In the lab, CoSb2O6 (P42/mnm) shows a = 4.654, c = 9.28 Å (trirutile).
Task: estimate the LDA result for trirutile CoSb₂O₆.
Answer: lattice constant a 4.610 Å and lattice constant c 9.308 Å

In experiments on RhPb (P6/mmm), the volume is 20.61 Å³/atom (diffraction).
Q: What does r2SCAN give for CoSn-type RhPb?
A: The volume is 20.9 Å³/atom.

Task: estimate the PBE0 result for orthorhombic CuGeO3 (space group Pmma).
Answer: formation energy -1.34 eV/atom

Task: estimate the r2SCANh result for D023 HfAl₃.
Answer: volume 16.8 Å³/atom

Measurements on ZrAl3 (I4/mmm) find a volume of 17.28 Å³/atom (diffraction).
Task: estimate the vdW-DF-cx result for tetragonal ZrAl₃.
Answer: volume 17.2 Å³/atom

As measured, CuCrO2 (R-3m) has a bulk modulus of 156.7 GPa (powder, high-pressure X-ray diffraction).
Q: What does r2SCAN give for 3R-CuCrO₂?
A: The bulk modulus is 173 GPa.

When Hg3AsS4Cl (P63mc) is measured, the band gap is 2.41 eV (optical absorption).
Task: estimate the HISS result for Hg3AsS4Cl (space group P63mc) (on the r2SCAN structure).
Answer: calculated band gap 2.73 eV

When LiGaS2 (Pna21) is measured, the volume is 20.01 Å³/atom (diffraction).
Task: estimate the LAK result for orthorhombic LiGaS₂.
Answer: volume 20.4 Å³/atom

Task: estimate the RPBE result for Al2W3O12 (space group Pbcn).
Answer: isotropic shear modulus 39.3 GPa, isotropic Young's modulus 99.1 GPa, isotropic Poisson's ratio 0.261, elastic constant C11 101 GPa, elastic constant C12 33.6 GPa and elastic constant C13 38.3 GPa

Q: What does B3LYP give for AlB2-type CrB₂?
A: The magnetic moment is 0.77 μB/atom.

Experiment gives ZnSnAs2 (I-42d) a band gap of 0.73 eV.
Q: What does LC-ωPBE give for chalcopyrite ZnSnAs₂ (on the r2SCAN+rVV10 structure)?
A: The calculated least direct gap is 4.85 eV.

Q: What does RPBE give for Cs₂Ag₂TiS₄ (space group P4₂/mcm)?
A: The calculated least direct gap is 1.92 eV.

In experiments on NiCl2 (R-3m), the ordered moment is 2.11 μB (for Ni).
Task: estimate the PBEsol result for CdCl2-type NiCl₂.
Answer: spin moment of Ni 1.43 μB

Q: What does PBE give for YNiAl₂ (space group Cmcm)?
A: The lattice constant a is 4.051 Å, the lattice constant b is 10.292 Å and the lattice constant c is 6.879 Å.

Task: estimate the diffusion Monte Carlo result for ottemannite Sn₂S₃ (on the r2SCAN+rVV10 structure).
Answer: cohesive energy 3.64 eV per atom

In experiments on Fe2O3 (R-3c), the C33 is 299.2 GPa (single crystal, 298 K, ultrasonic), the C44 is 85 GPa (α, 300 K) and the C66 is 93.5 GPa (hematite, single crystal).
Task: estimate the optB86b-vdW result for hematite (Fe₂O₃).
Answer: elastic constant C33 270 GPa, elastic constant C44 70.3 GPa and elastic constant C66 78.3 GPa